First-principles data

orthorhombic HfVSiGe in Pmm2, (001) in-plane biaxial strain of +1.2%
functional: PBE
mean density of states in a window of roughly ±0.2 eV centred on EF: 0.593 states/eV per atom
strain-induced change in total energy: 2.425 meV atom⁻¹
mean biaxial stress (tension positive): 2.357 GPa

hexagonal niobium monocarbide in P63/mmc
functional: MS2
mean atomic volume: 11.3 Å3/atom
experiment: NbC (Fm-3m): volume 11.16 Å³/atom (diffraction)